ZrSnCl6 (R-3) was studied in PBEsol, where its average volume per atom equals 27.3 Å³ per atom.

Mn2CaAs2 (P-3m1) ((0001) plane strained biaxially by +1%) was studied in SevenNet-l3i5 (machine-learned potential) (remark: not the ground state), where its average volume per atom equals 19.6 Å³ per atom.

Within LDA, Pt (Cmcm) is found to have an average volume per atom of 14.8 Å³ per atom. In experiments on Pt (Fm-3m), the volume is 15.08 Å³/atom (diffraction).

Pb4CdSTe4 (R-3m) was studied in HSE06, where its average volume per atom equals 31.5 Å³ per atom.

Within PET-MAD-S 1.6 (machine-learned potential), SiF3 (Fm-3m) is found to have an average volume per atom of 14.0 Å³ per atom.

Within HSE06, KIF2 (P6_3/mmc) ((10-10) plane strained biaxially by -1.5%) is found to have an average volume per atom of 26.3 Å³ per atom.

Zn2Pt6N (Fm-3m) was studied in PET-OMat-S (machine-learned potential), where its average volume per atom equals 14.7 Å³ per atom.

Within SevenNet-l3i5 (machine-learned potential), La2Ni3Si (P-6m2) is found to have an average volume per atom of 19.6 Å³ per atom.